According to MS1, cubic RbMnCl3 has an average volume per atom of 26 Å3/atom.

When MnTe (P63/mmc) is measured, the volume is 25.20 Å³/atom (diffraction). At the LDA level, cubic MnTe [No. 216] (remark: not the ground state) shows an average volume per atom of 28 Å3/atom.

Measurements on K2MoO4 (C2/m) find a volume of 18.21 Å³/atom (diffraction). According to PET-OMAD-S (machine-learned potential), cubic K2MoO4 [No. 227] has an average volume per atom of 17 Å3/atom.

According to r2SCAN, monoclinic ScWMo4 [No. 12] (-1% [001] uniaxial strain) has an average volume per atom of 16 Å3/atom.